{"compound": "TaPO5", "space_group": "P4/nmm", "system": "neutral P vacancy, 28-atom cell, from the pure elements", "method": "MACE-MPA-0 (machine-learned potential)", "E_form [eV]": 15.15}
{"compound": "vanadium disulfide", "space_group": "Cmce", "system": "ultrathin sheet, 2 layers", "method": "mBEEF", "ionization potential [eV]": 6.12}
{"compound": "Ca4Au3Sb", "space_group": "I4/mmm", "method": "HSE06 hybrid DFT", "remark": "doubtful", "density of electronic states g(E) within roughly 0.4 eV on either side of the Fermi level [states/eV per atom]": 0.387}
{"compound": "(11-20) SrZnBiH surface", "space_group": "P3m1", "system": "13.5 Å film", "method": "BEEF-vdW", "ionization potential [eV]": 4.44}
{"compound": "Ag2SnSiTe4", "space_group": "Fmm2", "system": "neutral silver-on-tin antisite defect, 32-atom cell", "method": "DFT (PBEsol)", "density of electronic states g(E) within roughly 0.4 eV on either side of the Fermi level [states/eV per atom]": 0.286}
{"compound": "TaMo2Si6", "space_group": "C2/m", "method": "DFT (PBEsol)", "formation enthalpy [eV per atom]": -0.55}
{"compound": "TaNbRu4Co2", "space_group": "P4/mmm", "system": "neutral tantalum vacancy, 32-atom cell, from the pure elements", "method": "r2SCAN+rVV10", "remark": "doubtful: it includes the strain energy of another functional's geometry", "E_form [eV]": 4.99}
{"compound": "(10-10) yttrium fluoroselenide surface", "space_group": "P63/mmc", "system": "3.5 Å film", "method": "vdW-DF-cx", "CBM depth below vacuum [eV]": 3.42}
{"compound": "Co7NiB8", "space_group": "Pm", "method": "r2SCAN meta-GGA", "a-axis lattice constant [Å]": 5.217, "b-axis lattice constant [Å]": 3.014, "c-axis length [Å]": 7.738}
{"compound": "TiPt2Se3Te3", "space_group": "P3m1", "system": "I substituting for Te (site 1 of 3), 1 in 12", "method": "rVV10", "remark": "doubtful", "maximum atom-resolved spin moment [Bohr magnetons]": 0.374}
{"compound": "(10-10) Cu5Al surface", "space_group": "P-62m", "system": "3.8 Å film", "method": "r2SCAN meta-GGA", "surface formation energy [J/m2]": 1.81}
{"compound": "Ti6Bi2N", "system": "(0001) film, about 14 Å thick (on the ordered crystal's own axes)", "method": "PBEsol+DMFT", "largest long-lived d-shell local moment in the paramagnetic state [Bohr magnetons]": 0.432, "largest instantaneous d-shell moment m_inst [Bohr magnetons]": 1.717, "quasiparticle mass renormalization": 1.381}
{"compound": "TiNbSe", "space_group": "P4/nmm", "method": "rVV10", "remark": "without LO-TO splitting", "highest phonon wavenumber at q = 0 (without LO–TO splitting) [cm-1]": 246}
{"compound": "Pd8AuSn2", "space_group": "C2/m", "method": "SOGGA", "calculated band gap [eV]": 0.00}
{"compound": "(010) Y6Zn5Al surface", "space_group": "Cmmm", "system": "7.5 Å film", "method": "HSE06 hybrid DFT", "remark": "doubtful: it includes the strain energy of another functional's geometry", "surface formation energy [J/m2]": 1.13}
{"compound": "NiSiP2", "space_group": "P-4m2", "system": "neutral silicon vacancy, 32-atom cell, from the pure elements", "method": "HSE06 hybrid DFT", "remark": "doubtful: it includes the strain energy of another functional's geometry", "E_form [eV]": 2.88}
{"compound": "PbCd5S2Se4", "space_group": "Cm", "system": "neutral interstitial hydrogen atom, 36-atom cell, from the pure elements", "method": "HSE06 hybrid DFT", "remark": "doubtful: it includes the strain energy of another functional's geometry", "E_form [eV]": 1.45}
{"compound": "Ag2AuGaF6", "space_group": "C2/m", "system": "neutral interstitial oxygen atom, 30-atom cell", "method": "SOGGA", "total spin moment per cell [Bohr magnetons]": 2, "maximum atom-resolved spin moment [Bohr magnetons]": 0.534}
{"compound": "Co5Al6", "space_group": "C2/m", "system": "Fe substituting for Co (14-fold site), 1 in 15", "method": "r2SCAN meta-GGA", "a-axis lattice constant [Å]": 6.857, "b-axis lattice constant [Å]": 11.99, "c-axis length [Å]": 4.001, "average of the 14 shortest interatomic distances from the doping site [Å]": 2.606, "change in cell volume per atom [%]": 0.168}
{"compound": "Zr4InGe", "space_group": "P4/mcc", "method": "DFT (PBEsol)", "formation enthalpy [eV per atom]": -0.50}
{"compound": "In4Sb2Te9", "space_group": "C2/m", "method": "mBEEF", "calculated band gap [eV]": 0.00}
{"compound": "MgAu5Cu4", "space_group": "P4/mmm", "system": "(101) surface, 12.4 Å film", "method": "HSE06 hybrid DFT", "remark": "doubtful: it includes the strain energy of another functional's geometry", "surface formation energy [J/m2]": 1.22}
{"compound": "PrC3O6H3", "space_group": "R3m", "system": "N substituting for O (3-fold site), 1 in 12", "method": "DFT (PBEsol)", "a-axis lattice constant [Å]": 10.51, "c-axis length [Å]": 3.974, "mean nearest-neighbor distance dNN of the dopant site [Å]": 1.291, "change in cell volume per atom [%]": -2.336}
{"compound": "Y2CoPdC", "space_group": "P4/mmm", "system": "cadmium on the palladium site, 1 in 6", "method": "r2SCAN+rVV10", "ΔE_sub [eV]": 0.83}
{"compound": "A15 Ta3Au", "space_group": "Pm-3n", "system": "La substituting for Ta, 1 in 24", "method": "r2SCAN+SOC", "density of electronic states g(E) within roughly 0.4 eV on either side of the Fermi level [states/eV per atom]": 0.947}
{"compound": "Mg2ScTi3S8", "space_group": "R-3m", "system": "neutral Sc-on-Ti antisite, 28-atom cell", "method": "DFT (PBEsol)", "density of electronic states g(E) within roughly 0.4 eV on either side of the Fermi level [states/eV per atom]": 0.587}
{"compound": "HfCoAl", "space_group": "P31m", "system": "zinc on the cobalt site (9-fold site), 1 in 9", "method": "r2SCAN meta-GGA", "ΔE_sub [eV]": 0.13}
{"compound": "K2NaTiOF5", "space_group": "I4mm", "system": "(100) surface, 8.8 Å film", "method": "HSE06 hybrid DFT", "ionization potential [eV]": 8.09}
{"compound": "Hf4Nb2TiC7", "space_group": "Imm2", "system": "tantalum on the niobium site (site 1 of 2), 1 in 4", "method": "HISS", "density of electronic states g(E) within roughly 0.4 eV on either side of the Fermi level [states/eV per atom]": 0.172}
{"compound": "tricalcium aluminate", "space_group": "I4/mmm", "system": "selenium on the oxygen site (next to 1 Al), 1 in 30", "method": "CAM-B3LYP", "calculated largest energy gap near the Fermi level [eV]": 7.527, "calculated energy separation between the highest filled and lowest empty states [eV]": 7.527}
{"compound": "Ba2LaRuO6", "space_group": "R-3", "method": "TPSSh", "remark": "not the ground state; doubtful: a hybrid seldom loses a moment, so this one has probably kept a false state from its start", "calculated largest energy gap near the Fermi level [eV]": 0.965, "calculated energy separation between the highest filled and lowest empty states [eV]": 0.965, "maximum atom-resolved spin moment [Bohr magnetons]": 0.000, "lab value": "Ba2LaRuO6 (P-1): ordered moment = 1.96 μB (powder, for Ru, neutron diffraction)"}
{"compound": "Gd3Cu3Sb4", "space_group": "I-43d", "system": "neutral copper vacancy, 40-atom cell", "method": "DFT (PBEsol)", "calculated energy separation between the highest filled and lowest empty states [eV]": 0.000}